PBE0@PBE predicts that Ga2O3 (C2/c) (on the lattice of Al2O3) has a calculated smallest direct gap of 5.234 eV. Experiment gives unstrained Ga2O3 (β, C2/m) a smallest direct gap of 4.9 eV (ARPES).
PBE gives ZrTiO4 (Cmmm) (-1.6% biaxial strain in the (100) plane) a calculated smallest direct gap of 2.272 eV. As measured, unstrained ZrTiO4 (alloy, Pbcn) has a band gap of 3.65 eV (diffuse reflectance at room temperature).
PBE0 gives Bi1 I6 Rb1 Tl2 (No. 225) a calculated smallest direct gap of 4.090 eV.
GW (G₀W₀@PBE) predicts that tetragonal ZrO₂ (-1% uniaxial strain along [001]) has a calculated smallest direct gap of 5.559 eV. When ZrO2 (tetragonal, P42/nmc) is measured, the smallest direct gap is 5.87 eV (film, nanostructure, 5 nm layers in Al2O3 nanolaminate, Al2O3 absorption subtracted, optical transmission and reflection).
PBE+D3(BJ) gives As1 In6 P5 (No. 21) (+1% biaxial strain in the (001) plane) a calculated smallest direct gap of 0.365 eV.
LDA gives wurtzite GaP (P63mc) a calculated smallest direct gap of 1.270 eV. As measured, GaP (wurtzite, P63mc) has a band gap of 2.13 eV (nanostructure, 4 K).
B3PW91 predicts that Al2 As1 Ga1 Sb2 (No. 156) (-2.25% biaxial strain in the (0001) plane, other dimensions held) has a calculated smallest direct gap of 1.244 eV.
PBE0 predicts that anatase-type SnO₂ has a calculated smallest direct gap of 4.723 eV. Experiment gives SnO2 (P42/mnm) a band gap of 3.6 eV (bulk).
PBEsol predicts that Au1 K1 Na2 O2 (No. 107) has a calculated smallest direct gap of 2.293 eV.
PBE0@PBE predicts that GaAlN2 (P4/mmm) (+1.6% biaxial strain in the (001) plane, other dimensions held) has a calculated smallest direct gap of 3.711 eV.
PBEsol predicts that Ta3NbN4O4 (Cm) (+3% biaxial strain in the (001) plane, other dimensions held) has a calculated smallest direct gap of 2.076 eV.
PBE predicts that SnGe3Si8 (P3m1) (-2% uniaxial strain along [0001]) (remark: doubtful: the gap is so narrow that the bands may be crossed or inverted) has a calculated smallest direct gap of 0.169 eV.
HSE06+D3(BJ) gives GeSi5N8 (Pm) (-1% biaxial strain in the (010) plane) a calculated smallest direct gap of 5.801 eV.
PBE gives wurtzite MgO (No. 186) (+1.6% uniaxial strain along [0001]) a calculated smallest direct gap of 3.085 eV. Measurements on unstrained MgO (Fm-3m) find a band gap of 7.8 eV.
PBE gives an isolated sheet of Ga1 Sb1 Se3 a calculated smallest direct gap of 1.161 eV.
PBEsol gives Al1 La2 Sc1 Se6 (No. 123) a calculated smallest direct gap of 0.657 eV.
HSEsol gives Cd4Zn3SeTe6 (R3m) a calculated smallest direct gap of 1.170 eV.
revTPSS predicts that In1 O6 Rb1 Zr2 (No. 121) (at 6 GPa) has a calculated smallest direct gap of 1.879 eV.
HSE06 gives HfZrTi2O8 (P422) a calculated smallest direct gap of 4.684 eV.
SCAN predicts that GaAlSb2 (Cm) (+1.2% uniaxial strain along [100]) has a calculated smallest direct gap of 0.757 eV.
PBE predicts that O4 Si1 Zr1 (No. 119) has a calculated smallest direct gap of 3.467 eV.
GW (G₀W₀@LDA) predicts that rock-salt AgBr (No. 225) has a calculated smallest direct gap of 3.689 eV. In experiments on AgBr (phase not stated), the smallest direct gap is 4.44 eV (4.2 K, exciton peak plus binding energy, optical absorption).
HSEsol gives N8 Si3 Zr3 (No. 174) a calculated smallest direct gap of 3.178 eV.
r2SCAN predicts that LuTaO4 (P-4m2) has a calculated smallest direct gap of 3.124 eV.